When CoNiSi4 (space group R-3m) (-1.6% uniaxial strain along [0001]) is calculated with PBE, the lattice parameter a is 3.818 Å, the c is 36.81 Å, the mass density is 4.931 g cm⁻³, the mean nearest-neighbour distance is 2.291 Å, the minimum first-shell distance around Co is 2.246 Å and the first-shell Co bond distance (max.) is 2.339 Å.
When Ru6PdNiSi4 (space group Pm) is calculated with PBE, the lattice parameter a is 5.291 Å, the length of lattice vector b is 4.011 Å, the c is 7.445 Å, the mass density is 9.291 g cm⁻³, the mean nearest-neighbour distance is 2.440 Å and the angle between the a and c axes of the conventional cell is 90.28 deg.
When Mo3WS8 (space group Imm2) is calculated with GFN1-xTB (tight binding), the electron effective mass is 0.84 mₑ.
When K2NiF6 (space group Fm-3m) (on the lattice of Rb2NiF6) is calculated with PBEsol, the electron effective mass is 3.71 mₑ.
We ran PET-MAD-S 1.6 (machine-learned potential) on TiMoN2 (space group P-6m2) (-0.5% biaxial strain in the (0001) plane) and found that its volume is 9.8 A^3/atom.
When scandium orthoaluminate (space group R32) is calculated with r2SCAN (remark: doubtful), the harmonic average of the effective mass of holes over crystal directions is 1.760 mₑ.
When a two-dimensional crystal of Zr2S3Se is calculated with rVV10, the calculated smallest direct gap is 0.889 eV.
When LN (space group C2/m) (+0.5% uniaxial strain along [010]) is calculated with r2SCAN+rVV10, the volume is 11.8 A^3/atom. When unstrained LiNbO3 (R3c) is measured, the volume is 10.62 Å³/atom (293 K, diffraction).
When Sb2Se2Te (space group R-3m) is calculated with PET-OMat-S+D3(BJ) (machine-learned potential), the frequency of the lowest Γ-point optical mode (negative values denote imaginary frequencies) is 61.72 1/cm.
When Ta2V3Si (space group P63/mmc) is calculated with LAK, the calculated energy gap is 0.00 eV.
When Se5S (space group P1) (-2% uniaxial strain along [001]) is calculated with r2SCAN+D3(BJ), the strain energy is 0.846 meV atom⁻¹ and the uniaxial stress σ (positive in tension) is -0.469 GPa.
When CGeSi4 (space group P3m1) is calculated with GFN1-xTB (tight binding), the frequency of the lowest Γ-point optical mode (negative values denote imaginary frequencies) is 68.24 1/cm.
When TaWC2 (space group P3m1) is calculated with r2SCAN, the DOS at the Fermi level is 0.559 states/eV per atom and the ⟨v_F⟩ is 3.850 10⁵ m/s.
When SnGe2SiO8 (space group Immm) is calculated with MACE-MPA-0 (machine-learned potential), the volume is 10.0 A^3/atom.
When chalcopyrite cadmium silicon diarsenide (space group I-42d) is calculated with r2SCAN, the volume is 23.9 A^3/atom.
We ran r2SCAN+rVV10 on LaGd3S6 (space group P3m1) and found that its harmonic average of the effective mass of holes over crystal directions is 0.432 mₑ and its largest on-site spin moment is 6.962 μ_B.
When a sheet of WS2 (+1% biaxial strain in its plane) is calculated with HSE06, the ionization potential (IP) is 6.26 eV.
When FePtPdNi (space group Pmmm) (-2% uniaxial strain along [001]) is calculated with PBEsol, the DOS near E_F (about ±0.2 eV) is 0.833 states/eV per atom, the ⟨v_F⟩ is 3.014 10⁵ m/s, the spin polarization near E_F is -56.45 % and the largest on-site spin moment is 3.271 μ_B.
We ran rigid-ion Morse (force field) on Ba2ZrTiO6 (space group P4/mmm) (-2% uniaxial strain along [001]) and found that its strain energy is 4.698 meV atom⁻¹ and its uniaxial stress σ (positive in tension) is -5.631 GPa.
We ran rVV10 on Sn4SSeTe2 (space group Pm) and found that its calculated energy gap is 0.57 eV.
When Ba3AgVO6 (space group R-3c) is calculated with PBE+U, the volume is 16.2 A^3/atom.
When WMo3N4 (space group P-3m1) (-2.25% uniaxial strain along [0001], other dimensions held) is calculated with r2SCAN, the DOS near E_F (about ±0.2 eV) is 0.338 states/eV per atom and the uniaxial stress σ (positive in tension) is -19.05 GPa.
We ran PET-OMat-S (machine-learned potential) on Ge2Bi2Te5 (space group Cm) and found that its frequency of the lowest Γ-point optical mode (negative values denote imaginary frequencies) is -70.24 1/cm.
When SrAl2SnO6 (space group P4/mmm) is calculated with PBE (remark: doubtful), the DOS near E_F (about ±0.2 eV) is 0.266 states/eV per atom.